First-principles data

- In2TiFCl4 (P4/mmm): HSE06 hybrid DFT volume 28.2 A^3/atom
- InAl4P4Sb (R3m), +1% biaxial strain in the (0001) plane: DFT (PBEsol) volume 23.3 A^3/atom
- Nb-V compound Nb5V2 (R-3m): r2SCAN meta-GGA volume 16.7 A^3/atom
- lead zinc tin selenide (Pb2Zn2SnSe5) (R3m): DFT (PBEsol) volume 23.7 A^3/atom
- AlBN2 (P-6m2): BEEF-vdW (remark: doubtful: it relaxed to a cell whose proportions differ from the given one's by over 8%) volume 13.9 A^3/atom
- Co-Zn compound Co5Zn3 (Cmmm): MACE-MPA-0 (machine-learned potential) volume 11.9 A^3/atom
- Pt-Au-Cu compound PtAu2Cu4 (Cmmm): MS1 volume 13.8 A^3/atom
- AgCuHgSiSe4 (I-4): r2SCAN meta-GGA volume 24.1 A^3/atom
- Bi2InS4Cl (C2/m): r2SCAN meta-GGA volume 24.2 A^3/atom
- alpha-Ga4GeO8 (C2/m), -1.5% uniaxial strain along [010]: GFN1-xTB (tight binding) volume 11.5 A^3/atom [experiment: unstrained Ga4GeO8 (C2/m): volume 10.84 Å³/atom (diffraction)]
- MgCd4S3Se2 (R3m): PET-OMAD-S (machine-learned potential) volume 25.7 A^3/atom
- Zr-Cu-Al compound ZrCu6Al (P4/mmm): DFT (PBEsol) volume 13.2 A^3/atom
- Ge4SSe2Te (P2/m), at 6 GPa: SevenNet-l3i5 (machine-learned potential) volume 21.1 A^3/atom
- Ce-Ni-Cd compound CeNiCd (P-62m): SevenNet-l3i5 (machine-learned potential) volume 20.7 A^3/atom
- C3H3IO2 (Cmce): SevenNet-0+D3(BJ) (machine-learned potential) volume 13.1 A^3/atom [experiment: volume 13.97 Å³/atom (213 K, diffraction)]
- zirconium nickel germanide (ZrNiGe) (Pnma): MACE-MPA-0 (machine-learned potential) volume 15.9 A^3/atom
- magnesium vanadium selenide (Mg3V2Se8) (R-3m): HSE06 hybrid DFT volume 25.1 A^3/atom
- Mn-Pt-Fe compound MnPtFe6 (P-6m2): r2SCAN meta-GGA volume 13.1 A^3/atom
- C3S8 (P-1), at 1.5 GPa: DFT-LDA volume 17.2 A^3/atom [experiment: C3S8 (P-1) at ambient pressure: volume 20.98 Å³/atom (diffraction)]
- mu-Ta7Co6: EAM (force field) volume 14.6 A^3/atom
- zirconium aluminum oxide (Zr3AlO) (Cmcm): HSE12 volume 17.0 A^3/atom
- Sr4TiCoO8 (Cmmm), at 4 GPa: r2SCAN meta-GGA volume 12.7 A^3/atom
- Zr6CrSb2 (P-62m): r²SCAN+rVV10 volume 21.3 A^3/atom
- Ta-Nb-Ru-Ni compound TaNbRu2Ni4 (Pmm2): r2SCAN meta-GGA volume 12.9 A^3/atom